At the r2SCAN level, MnAl2As3 (R3m) shows a volume per atom of 21.7 Å^3/atom.
According to r2SCAN, Nd<sub>8</sub>O<sub>9</sub>Se<sub>3</sub> (C2/m, #12) has a volume per atom of 18.9 Å^3/atom.
At the r2SCAN level, TaW2Co2NiB3 (Amm2) shows a volume per atom of 10.4 Å^3/atom.
At the r2SCAN level, C<sub>6</sub>Sb<sub>2</sub>Ti<sub>9</sub> (P-31m, #162) shows a volume per atom of 13.7 Å^3/atom.
According to r2SCAN, CuHf<sub>4</sub>S<sub>8</sub> (F-43m, #216) has a volume per atom of 21.2 Å^3/atom.
According to HSE06, La<sub>2</sub>O<sub>12</sub>Te<sub>3</sub> (P2<sub>1</sub>/c, #14) has a volume per atom of 14.1 Å^3/atom.
At the r2SCAN+rVV10 level, BaCuGeO (P4/nmm) shows a volume per atom of 21.6 Å^3/atom.
According to HSE06, Si39C41 (Pm) has a volume per atom of 10.2 Å^3/atom.
At the r2SCAN level, Ti2Fe4GeSi (P4/mmm) shows a volume per atom of 11.5 Å^3/atom.
At the r2SCAN+rVV10 level, CsBH4 (F-43m) shows a volume per atom of 15.9 Å^3/atom.
At the PBE0 level, ecandrewsite (zinc metatitanate) shows a volume per atom of 10.3 Å^3/atom.
According to r2SCAN, Li3Pd2H3 (I4/mmm) has a volume per atom of 9.9 Å^3/atom.
At the r2SCAN level, Fe<sub>2</sub>Hg<sub>3</sub>Mn<sub>2</sub>Rh<sub>5</sub> (Pmmm, #47) shows a volume per atom of 16.1 Å^3/atom.
According to r2SCAN, CuIn<sub>3</sub>P<sub>2</sub>S<sub>2</sub> (P-4m2, #115) has a volume per atom of 23.5 Å^3/atom.
According to r2SCAN+D4, Hg2OCl2 (P21/c) has a volume per atom of 22.3 Å^3/atom.
At the r2SCAN level, Ra2OsO6 (Fm-3m) shows a volume per atom of 16.5 Å^3/atom.
At the r2SCAN+U level, Mg<sub>3</sub>Mo<sub>7</sub>O<sub>24</sub> (P2<sub>1</sub>, #4) shows a volume per atom of 17.2 Å^3/atom.
At the r2SCAN+rVV10 level, Ba<sub>7</sub>Bi<sub>3</sub>KTe<sub>3</sub> (R3, #146) shows a volume per atom of 41.4 Å^3/atom.
According to r2SCAN+rVV10, AgF<sub>2</sub>Na (R-3m, #166) has a volume per atom of 13.0 Å^3/atom.
At the r2SCAN+rVV10 level, Ba<sub>2</sub>BiLiSr<sub>2</sub>Te<sub>3</sub> (P6<sub>3</sub>/mmc, #194) shows a volume per atom of 37.2 Å^3/atom.
At the r2SCAN level, Au<sub>7</sub>Cd (I4/mmm, #139) shows a volume per atom of 17.8 Å^3/atom.
According to PBEsol, CsHf<sub>2</sub>N<sub>6</sub>YZr<sub>2</sub> (P-3m1, #164) has a volume per atom of 13.7 Å^3/atom.
At the r2SCAN level, N<sub>8</sub>ScTi<sub>7</sub> (Fm-3m, #225) shows a volume per atom of 9.7 Å^3/atom.
At the r2SCAN level, CaGd<sub>3</sub>N<sub>8</sub>Tb<sub>4</sub> (R-3m, #166) shows a volume per atom of 15.1 Å^3/atom.
At the r2SCAN level, K<sub>2</sub>Pd<sub>3</sub>Se<sub>6</sub>Sn (R-3m, #166) shows a volume per atom of 26.4 Å^3/atom.
According to r2SCAN+D4, Fr<sub>3</sub>SbTe<sub>3</sub> (Pnma, #62) has a volume per atom of 52.8 Å^3/atom.
According to HSE06, Sb<sub>2</sub>O<sub>5</sub> (antimony pentoxide) (Pnn2, #34) has a volume per atom of 12.1 Å^3/atom. Experiment gives Sb2O5 (C2/c) a volume of 11.37 Å³/atom (diffraction).
At the r2SCAN level, Ni<sub>3</sub>Si<sub>8</sub> (P-3m1, #164) shows a volume per atom of 15.0 Å^3/atom.
At the r2SCAN+rVV10 level, NiSr (P6<sub>3</sub>/mmc, #194) (NM calculation) shows a volume per atom of 28.0 Å^3/atom.
According to HSEsol, Zn2AuGaTe4 (I-42m) has a volume per atom of 28.4 Å^3/atom.
At the r2SCAN level, CoMn<sub>4</sub>Sb<sub>4</sub> (C2/m, #12) shows a volume per atom of 19.8 Å^3/atom.
According to r2SCAN, MnSiTe<sub>3</sub> (P-31m, #162) has a volume per atom of 29.8 Å^3/atom.